DFT results

DFT (r2SCAN) gives Ga5Al3GeO14 (Cm) a r2SCAN electronic dielectric constant of 3.42. r2SCAN+U gives Ca4Cr3VO16 (C222) a volume of 13.8 Å³ per atom. DFT (r2SCAN) predicts that Fe4NiGa (C2/m) has a calculated bandgap energy of 0.00 eV. r2SCAN+D4 predicts that Ta52SiSe26 (P4) has a formation energy of -0.50 eV atom⁻¹. DFT (r2SCAN) gives TiFeSb (F-43m) a density of 6.94 g/cm³, a decomposition energy (negative if stable) of 22 meV/atom, a cohesive energy of 4.32 eV atom⁻¹ and a D(EF) of 0.40 per eV per atom. the study of adsorption in HSE06+D4 (starting from r2SCAN's structures) gives the ZnAlAsS (11-20) surface (R3m) (slab: large) an E_ads of CO (HSE06+D4) of -0.65 eV. r2SCAN, without spin-orbit coupling, at 300 K predicts that Cu3Sc2AlO6 (R-3c) has a conduction-band density of states effective mass of 5.79 mₑ and a m*_DOS,h of 5.44 mₑ. HSE06 with spin-orbit coupling where it matters, averaged at 300 K, over all directions gives CdZnBe2Te4 (Pc) (carriers: holes) a direction-averaged hole mass from HSE06 of 0.45 mₑ. DFT (r2SCAN) predicts that SrCdSn (P-62m) has a calculated bandgap energy of 0.00 eV. DFT (r2SCAN) predicts that X1-Y2SiO5 has a formation energy of -3.64 eV atom⁻¹. In the lab, Y2SiO5 (C2/c) shows a formation enthalpy of -2868 kJ/mol (high-temperature drop solution calorimetry). DFT (r2SCAN) gives the WPd8 (301) surface (I4/mmm) a vacuum work function of 5.00 eV. r2SCAN+rVV10 predicts that NaTaTe2 (P21/m) has a formation energy of -0.64 eV atom⁻¹.